First-principles data

Q: What does r2SCAN0 give for BeZnTe2 [Pmn21]?
A: The computed energy band gap is 3.5 eV.

Q: What does r2SCAN give for RhCuTe4 [P2/m] (at 4 GPa)?
A: The computed energy band gap is 0.0 eV.

As measured, unstrained Li2O (Fm-3m) has a band gap of 8.0 eV.
Task: estimate the HSE06 result for Li2O [P42/mnm] (uniaxially strained by +0.75% along [100]).
Answer: computed energy band gap 5.2 eV

Q: What does HSE06+D3(BJ) give for Sc3VO4Br4 [Fmm2]?
A: The computed energy band gap is 3.1 eV.